First-principles data

orthorhombic germanium(II) telluride in Pnma was studied in DFT (LDA) (remark: doubtful), where its formation energy from the elements equals -0.09 eV per atom. Experiment gives GeTe (R3m) a formation enthalpy of -49.5 kJ/mol, or -0.2565 eV/atom (powder, 298 K).
CdMgHg2STe3 in Amm2 was studied in PET-OMat-S (machine-learned potential), where its formation energy from the elements equals -0.42 eV per atom.
Within DFT (PBEsol), tetragonal ordered Zn₂Ge₀.₅Si₀.₅O₄ in I4̄ is found to have a formation energy from the elements of -1.83 eV per atom.
Within PBE+D3(BJ), orthorhombic ordered AgInSe₀.₅Te₁.₅ in Amm2 (remark: doubtful: it includes the strain energy of another functional's geometry) is found to have a formation energy from the elements of -0.17 eV per atom.
trigonal CuGaSSe in P3m1 was studied in PBE+D3(BJ), where its formation energy from the elements equals -0.21 eV per atom.
Within PET-OMat-S (machine-learned potential), NbTa in R-3m is found to have a formation energy from the elements of 0.29 eV per atom.
Within SevenNet-0 (machine-learned potential), zinc blende lithium fluoride is found to have a formation energy from the elements of -2.90 eV per atom. When LiF (Fm-3m) is measured, the formation enthalpy is -145.5 kcal/mol (293 K).
rhombohedral ordered SnSi₁.₅Ge₀.₅C₂ in R3m was studied in DFT (r2SCAN) (remark: doubtful: it includes the strain energy of another functional's geometry), where its formation energy from the elements equals 0.39 eV per atom.
Within SCAN, tetragonal TiNbCo₆ in P4/mmm (remark: doubtful: it includes the strain energy of another functional's geometry) is found to have a formation energy from the elements of -0.08 eV per atom.
Within DFT (LDA), trigonal B₃NPAs in P3m1 is found to have a formation energy from the elements of -0.14 eV per atom.
PdGe in P213 was studied in DFT (PBE) (remark: doubtful: it includes the strain energy of another functional's geometry), where its formation energy from the elements equals -0.34 eV per atom.
trigonal BaSrCdAs₂ in P3m1 was studied in PET-MAD-S 1.6 (machine-learned potential), where its formation energy from the elements equals -1.02 eV per atom.